Calculated properties

hybrid DFT (HSE06) run on V3NbTa (Cm, #8), at p = 12 GPa finished: calculated energy band gap = 0.00 eV
sX-LDA run on HgZn2AsI3 (Pm, #6) finished: calculated energy band gap = 1.34 eV
DFT (r2SCAN) run on AlGaInN3 (P3m1, #156) finished: calculated energy band gap = 1.22 eV
DFT-PBEsol run on GaCo2Fe (Fm-3m, #225) finished: calculated energy band gap = 0.00 eV [experiment: band gap = 0 eV (metallic, no gap)]
rSCAN run on Ba2AlAsO6 (Fm-3m) finished: calculated energy band gap = 1.14 eV
hybrid DFT (HSE06) run on GaAl2Zn3Ir6 (Immm, #71), +2.4% [001]/[010] shear strain finished: calculated energy band gap = 0.00 eV
vdW-DF-cx run on Ni6CuNb (Cmmm, #65) finished: calculated energy band gap = 0.00 eV
r2SCAN+D3(BJ)-ATM run on In2ScLaN4 (C2/m, #12), using the YScIn2N4 cell parameters finished: calculated energy band gap = 1.96 eV
HISS run on InZnAgTe3 (P1, #1) finished: calculated energy band gap = 1.37 eV
SCAN0 run on half-Heusler LiMgP (F-43m) finished: calculated energy band gap = 3.08 eV [experiment: optical gap = 2.43 eV (taken as a direct gap, at an unstated temperature)]
rMS-RPBEl run on ZnFe2MnN (P4/mmm, #123), +2% biaxial strain parallel to (110) finished: calculated energy band gap = 0.00 eV
vdW-DF-C09 run on Hf2VS3Se3 (P3m1) finished: calculated energy band gap = 0.00 eV